{"compound": "t-zirconia", "system": "W at the Zr position (WZr), 1 in 8", "method": "PBEsol+SOC", "calculated largest spacing between adjacent energy levels near the Fermi level [eV]": 2.762, "calculated HOMO-LUMO gap [eV]": 0.657, "experiment": "undoped ZrO2 (tetragonal, P42/nmc): band gap 5.8 eV"}
{"compound": "trigonal ordered ZnS0.25Se0.75", "space_group": "P3m1, #156", "system": "neutral interstitial Cu (Cu_i), 32-atom cell", "method": "HSE06 hybrid DFT", "remark": "doubtful", "calculated largest spacing between adjacent energy levels near the Fermi level [eV]": 1.801, "total spin magnetic moment of the cell [μB]": 0.000, "largest local spin magnetic moment μ_spin [μB]": 0.000}
{"compound": "tetragonal Sr2SnO4 (strontium orthostannate)", "space_group": "P4_2/ncm, #138", "system": "Ca at the Sr position (CaSr), 1 in 8", "method": "GW (G0W0 from PBEsol)", "calculated largest spacing between adjacent energy levels near the Fermi level [eV]": 4.646, "calculated HOMO-LUMO gap [eV]": 4.646, "experiment": "undoped Sr2SnO4 (Cmce): optical gap 4.6 eV (roughly, at an unstated temperature, by optical absorption)"}
{"compound": "hexagonal Li2 Nb1 Se4 V1", "space_group": "P-6m2, #187", "system": "Na at the Li position (Na_Li), 1 in 8", "method": "evGW0@r²SCAN", "calculated largest spacing between adjacent energy levels near the Fermi level [eV]": 0.772, "calculated HOMO-LUMO gap [eV]": 0.772}
{"compound": "monoclinic Ge1 Hf1 O8 Ti2", "space_group": "Pm, #6", "system": "neutral interstitial Ge (Ge_i), 24-atom cell", "method": "GW (G0W0 from r²SCAN)", "calculated largest spacing between adjacent energy levels near the Fermi level [eV]": 3.912, "calculated HOMO-LUMO gap [eV]": 3.912}
{"compound": "monoclinic ordered Ga0.625Al0.375P", "space_group": "Cm, #8", "system": "neutral vacant P site (VP) (site 5 of 8), 32-atom cell", "method": "DFT-LDA", "calculated largest spacing between adjacent energy levels near the Fermi level [eV]": 0.276, "calculated HOMO-LUMO gap [eV]": 0.000}
{"compound": "stannite Ag2CdSnS4", "system": "Bi at the Sn position (BiSn), 1 in 4", "method": "r²SCAN+rVV10", "calculated largest spacing between adjacent energy levels near the Fermi level [eV]": 0.511, "calculated HOMO-LUMO gap [eV]": 0.000}
{"compound": "orthorhombic ordered Mg0.25Cd0.75Se0.25Te0.75", "space_group": "Amm2, #38", "system": "neutral vacant Te site (VTe) (next to 3 Cd and 1 Mg), 32-atom cell", "method": "DSH", "remark": "doubtful: the step to a band edge, which was taken from another method's bands, may not hold here", "calculated largest spacing between adjacent energy levels near the Fermi level [eV]": 2.202, "calculated HOMO-LUMO gap [eV]": 2.202}